We ran HSE06@PBE on the lithium gallate(110) surface in P4/mmm (8.5 Å slab) and found that its electron affinity is 4.84 eV.
When silicon on the nitrogen site in Al6C3N2 in R-3m (1/6 substitution) is calculated with HSE06 (remark: doubtful), the computed maximum gap around the Fermi energy is 0.679 eV and the M_tot per cell is 0.997 μ_B.
We ran r2SCAN on the HfSiC2(11-20) surface in P3m1 (8.4 Å slab) and found that its electron affinity is 2.42 eV.
We ran PBEsol on the (11-20) face of indium gallium aluminum arsenide (InGa2Al2As5) in R3m (8.1 Å slab) and found that its average nearest-neighbour interatomic distance is 2.457 angstrom, its slab thickness d between the centres of the outermost atoms is 7.160 angstrom and its minimum nearest-neighbour distance is 2.428 angstrom.
We ran PBE on the (11-20) face of hafnium niobium nitride (HfNbN2) in P-6m2 (9.1 Å slab) and found that its work function is 3.99 eV.
When Sn3Ge4Si2C in Cm is calculated with PBE, the density of electronic states g(E) within roughly 0.4 eV on either side of the Fermi level is 0.084 states/eV per atom and the mixing enthalpy with respect to Cm Sn3Ge4Si3 and Cm Sn3Ge4C3 is 17.48 meV per atom.
When a neutral H vacancy (next to 2 Cs and 4 Rb) in CsRb3H4 in Pm-3m (32-atom cell, from the pure elements) is calculated with r2SCAN (remark: doubtful: it includes the strain energy of another functional's geometry), the formation enthalpy is 0.98 eV.
When a (10-10)-oriented film of gallium nitride (about 11 Å thick, with aluminum in place of the outermost gallium) is calculated with PBE, the valence band maximum below the vacuum level is 5.42 eV.
When molybdenum tetraboride in Immm is calculated with revPBE, the density of electronic states g(E) within roughly 0.4 eV on either side of the Fermi level is 0.100 states/eV per atom.
We ran SevenNet-l3i5 (machine-learned potential) on Th4As3PTe4 in I-42m and found that its Debye characteristic temperature from elastic data is 182.0 K.
We ran PBE on pyrochlore bismuth stannate in Fd-3m and found that its harmonic mean of the directional hole effective masses is 3.590 mₑ.
We ran PBEsol on a neutral vacancy on the cadmium sublattice (next to 1 S and 3 Se) in Cd2SSe in R3m (28 atoms per supercell, pure elements as reference) and found that its formation enthalpy is 3.39 eV.
We ran LDA on a sheet of BiSbSeTe2 in Pm (1 layer) (remark: doubtful) and found that its electron affinity is 4.93 eV.
When the (010) surface of VTaO4 in Cmmm (13.3 Å film) is calculated with PBEsol, the net magnetization is 0.33 Bohr magnetons per atom.
When neutral antisite germanium on the tin sublattice in lithium cadmium tin germanide (Li2CdSnGe2) in R3m (24 atoms per supercell, pure elements as reference) is calculated with PBE (remark: doubtful: it includes the strain energy of another functional's geometry), the formation enthalpy is 0.12 eV.
When a neutral interstitial fluorine atom in magnesium zinc oxide (MgZnO2) in P4/mmm (32 atoms per supercell, pure elements as reference) is calculated with SevenNet-l3i5 (machine-learned potential), the formation enthalpy is 0.96 eV.
We ran PBEsol on the neutral vacancy in face-centered cubic palladium (27-atom supercell) and found that its average displacement of first-nearest-neighbor atoms away from the defect site is -0.041 angstrom and its maximum change in position of a host atom is 0.041 angstrom.
We ran PET-OMAD-S (machine-learned potential) on neutral antisite germanium on the silicon sublattice (site 4 of 8) in Ge3Si4 in P1 (silicon-rich, 28 atoms/cell) and found that its formation enthalpy is -0.01 eV.
When the (001) surface of lautite (CuAsS) in Pnma (8.2 Å film) is calculated with PBE, the average nearest-neighbour interatomic distance is 2.223 angstrom, the slab thickness d between the centres of the outermost atoms is 7.029 angstrom and the minimum nearest-neighbour distance is 2.147 angstrom.
We ran LDA on yttrium aluminum indium nitride (YAlIn2N4) in Cmmm (remark: doubtful: it includes the strain energy of another functional's geometry) and found that its mixing enthalpy with respect to Cmmm YAl3N4 and Cmmm YIn3N4 is 29.00 meV per atom.
We ran PBE on a (100)-oriented film of palladium gallium antimonide (Pd2GaSb) (≈7-Å-thick layer with the outermost Sb substituted by As, indices in the ordered crystal's lattice basis) and found that its work function is 4.48 eV.
We ran PBE+D3(BJ) on ZrSeTe in P-3m1 and found that its length of lattice vector a is 3.800 angstrom, its lattice parameter c is 12.60 angstrom, its D_calc is 6.278 g/cm^3, its average nearest-neighbour interatomic distance is 2.745 angstrom and its mean interlayer d-spacing is 6.298 angstrom.
When lithium on the zinc site (site 3 of 3) in magnesium zinc oxide (Mg2Zn3O5) in Cm (1/9 substitution) is calculated with MACE-MPA-0 (machine-learned potential), the substitution energy E_sub is -0.17 eV.
When a neutral N vacancy (site 2 of 4) in HfZr5N6 in P2/m (24-atom cell, from the pure elements) is calculated with r2SCAN, the formation enthalpy is 3.53 eV.
When the baddeleyite titanium dioxide(001) surface (5.0 Å slab) is calculated with WC, the valence band maximum below the vacuum level is 7.35 eV. When TiO2 (P42/mnm) is measured, the ionisation energy is 7.36 eV (single crystal, (001) face, photoelectron spectroscopy).
When CoNi3Pd4 intermetallic in R-3m is calculated with EAM (force field), the C44 is 47.54 GPa, the highest Γ-point phonon frequency of the simulation cell is 261.4 1/cm, the mixing enthalpy with respect to R-3m CoPd and R-3m NiPd is 0.408 meV per atom, the VRH Poisson's ratio is 0.355, the polycrystalline longitudinal elastic wave velocity v_l is 4.753 km/s and the transverse sound velocity v_t of the polycrystalline aggregate is 2.254 km/s.
We ran LDA on Bi4Sb4SeSTe10 in P1 and found that its average distance d_avg from S to the 3 nearest atoms is 2.704 angstrom.
We ran r2SCAN on the (100) surface of rutile GeO2 in P42/mnm (11.1 Å film) and found that its electron affinity is 6.01 eV.
When a neutral vacancy on the cobalt sublattice in sodium cobalt aluminum oxide (Na2CoAlO4) in C2/m (32-atom supercell) is calculated with PBEsol, the M_tot per cell is 3 μ_B and the highest spin moment of any atom is 0.780 μ_B.
We ran PET-OMat-S (machine-learned potential) on the (100) surface of AlSb in Cmcm (5.5 Å film) and found that its surface energy γ is 0.23 J/m².
When the zinc-blende gallium arsenide(110) surface in F-43m (6.1 Å slab) is calculated with PBE, the computed E_gap is 0.36 eV. Experiment gives bulk GaAs (zincblende, F-43m) a band gap of 1.4 eV.
When Sb substituting for Hf (site 1 of 2) in Hf3ReS8 in P-6m2 (1 in 9) is calculated with PBE+D3(BJ), the length of lattice vector a is 3.439 angstrom, the lattice parameter c is 23.91 angstrom, the average nearest-neighbor distance at the 6-coordinate dopant site is 2.670 angstrom and the lattice volume change on a per-atom basis is 0.574 %.